Simulation summary

Compound & Space group & System & lab value & Method & Remark & Result \\
\hline
Li2MgI4 (lithium magnesium iodide) & Cmmm & - & - & r²SCAN+D3(BJ) & doubtful & direction-averaged hole mass m_h (harmonic mean) 0.706 m0 \\
Ge3S2Te & P-3m1 & - & - & PET-MAD-S 1.6 (machine-learned potential) & - & C44 53.36 GPa; Poisson's ratio (Hill) 0.232; longitudinal sound velocity v_l (polycrystalline) 4.625 km s⁻¹; transverse elastic wave velocity in the polycrystal 2.733 km s⁻¹; Debye temperature from elastic constants 321.2 K \\
Sr2Pd2Mn2Si3Ge & C2 & - & - & HISS & doubtful & V/N 19.4 Å3/atom \\
BaAg2F8 (barium silver fluoride) & I422 & - & - & SevenNet-l3i5 (machine-learned potential) & without LO-TO splitting & ω_max(Γ) 532 1/cm \\
TaWV2S8 (tantalum tungsten vanadium sulfide) & Pmm2 & - & - & DFT-LDA & doubtful: it includes the strain energy of another functional's geometry & heat of formation -1.07 eV atom⁻¹ \\
Li3PO4 & P-3m1 & - & - & SG4 & doubtful & direction-averaged hole mass m_h (harmonic mean) 3.253 m0 \\
wurtzite InP & P63mc & - & InP (P63mc): band gap = 1.42 eV (nanostructure, 300 K, photoluminescence) & TASK & - & calculated lowest direct bandgap 1.845 eV \\
CuGaZn intermetallic & P4/nmm & keeping the CuGaAl lattice & - & DFT (PBEsol) & - & N(E) within ~0.2 eV of E_F 0.338 states/eV per atom; direction-averaged Drude plasma frequency 8.660 eV; intraband plasma energy for polarisation parallel to the basal plane 8.930 eV; c-axis unscreened plasma energy 8.093 eV; bulk resistivity × MFP, directional mean 8.066 10⁻¹⁶ Ω m²; (ρλ)_ab 7.569 10⁻¹⁶ Ω m² \\